[PBE0] alpha-V₂O₅, +4.5% [010] uniaxial strain, lateral dimensions fixed (remark: doubtful: it relaxed to a cell whose proportions differ from the given one's by over 8%; without LO-TO splitting): highest zone-center phonon frequency = 1134 cm⁻¹ [expt.: unstrained V2O5 (layered V2O5 (PDF 41-1426), Pmmn): highest zone-centre phonon 996 cm⁻¹ (powder, operando Raman spectroscopy)]
[rVV10] AgHS (Aem2) (remark: without LO-TO splitting): highest zone-center phonon frequency = 2409 cm⁻¹
[HSE06] Cu₂MgTiS₂Se₂ (Fmm2) (remark: without LO-TO splitting): highest zone-center phonon frequency = 408 cm⁻¹
[PBEsol] Ga₂AlPAs₂ (I4̄m2) (remark: without LO-TO splitting): highest zone-center phonon frequency = 384 cm⁻¹
[PBEsol] HfTaAl₄ (F4̄3m) (remark: without LO-TO splitting): highest zone-center phonon frequency = 536 cm⁻¹
[HSE06+D3(BJ)] ZrTe₂ (R3̄m), ε_biax = -0.5% in the (0001) plane (remark: without LO-TO splitting): highest zone-center phonon frequency = 236 cm⁻¹
[PBEsol] InGa2BN4 (R3m) (remark: without LO-TO splitting): highest zone-center phonon frequency = 1122 cm⁻¹
[MACE-MPA-0 (machine-learned potential)] TiMnRhGe (F-43m), +1.6% biaxial strain in the (001) plane (remark: without LO-TO splitting): highest zone-center phonon frequency = 247 cm⁻¹
[MACE-MPA-0 (machine-learned potential)] SrCaBr₂ (R3̄m) (remark: without LO-TO splitting): highest zone-center phonon frequency = 135 cm⁻¹
[r2SCAN] perovskite LaLuO₃, +2% [100] uniaxial strain, lateral dimensions fixed (remark: without LO-TO splitting): highest zone-center phonon frequency = 612 cm⁻¹
[r2SCAN] Ru₂C (Pnnm) (remark: without LO-TO splitting): highest zone-center phonon frequency = 608 cm⁻¹
[PBEsol] Ti₂VSi₂ (P4/mbm), under uniaxial strain of +0.5% in the [110] direction (remark: without LO-TO splitting): highest zone-center phonon frequency = 484 cm⁻¹
[PBEsol] CuAlTe2 (I-42d), -2.4% biaxial strain in the (001) plane, other dimensions held (remark: without LO-TO splitting): highest zone-center phonon frequency = 338 cm⁻¹
[PBEsol] Sr₄TeSe₃ (P4/mmm) (remark: without LO-TO splitting): highest zone-center phonon frequency = 162 cm⁻¹
[optB88-vdW] Ta2Se (P4/nmm), +2.4% uniaxial strain along [100] (remark: without LO-TO splitting): highest zone-center phonon frequency = 207 cm⁻¹
[PET-OMat-S (machine-learned potential)] Mg₄AuGa (I422), constrained to the Mg₄CuGa lattice (remark: without LO-TO splitting): highest zone-center phonon frequency = 274 cm⁻¹
[PET-OMat-S (machine-learned potential)] A15 Nb₃Au, ε_biax = +3% in the (111) plane (remark: without LO-TO splitting): highest zone-center phonon frequency = 246 cm⁻¹
[PBEsol] Cu2HgZrSe2Te2 (Fmm2) (remark: without LO-TO splitting): highest zone-center phonon frequency = 258 cm⁻¹
[HSE06] NiAu5 (Cmmm) (remark: without LO-TO splitting): highest zone-center phonon frequency = 159 cm⁻¹
[PBEsol] TiVC (P4/nmm) (remark: without LO-TO splitting): highest zone-center phonon frequency = 669 cm⁻¹
[PET-OMat-S (machine-learned potential)] Sr₂FeO₂F₂ (I4/mmm) (remark: without LO-TO splitting): highest zone-center phonon frequency = 481 cm⁻¹
[PET-OMat-S (machine-learned potential)] Ta₃Pd (Cmmm) (remark: without LO-TO splitting): highest zone-center phonon frequency = 173 cm⁻¹
[r2SCAN] Ba2Ag2SeTeF2 (P4mm), +3% biaxial strain in the (100) plane (remark: without LO-TO splitting): highest zone-center phonon frequency = 247 cm⁻¹
[PBEsol] InSnSb (P6₃mc), under uniaxial strain of +2.4% in the [0001] direction (remark: without LO-TO splitting): highest zone-center phonon frequency = 135 cm⁻¹